Sr2Pt2Cd (Immm): calculated and measured properties

### Volume
| source | value | notes |
|---|---|---|
| lab | 24.86 Å³/atom | 293 K, diffraction |
| DFT (PBEsol) | 24.22 Å³/atom | calculated |
| PET-OMat-S (machine-learned potential) | 25.61 Å³/atom | calculated |
| r²SCAN+rVV10 | 24.47 Å³/atom | calculated |
| MACE-MPA-0 (machine-learned potential) | 25.45 Å³/atom | calculated |
| CHGNet 0.3.0 (machine-learned potential) | 25.39 Å³/atom | calculated |
| DFT (PBE) | 25.49 Å³/atom | calculated |
| rev-vdW-DF2 | 25.15 Å³/atom | calculated |
| PET-OMAD-S (machine-learned potential) | 24.13 Å³/atom | calculated |
| DFT (r2SCAN) | 24.9 Å³/atom | calculated |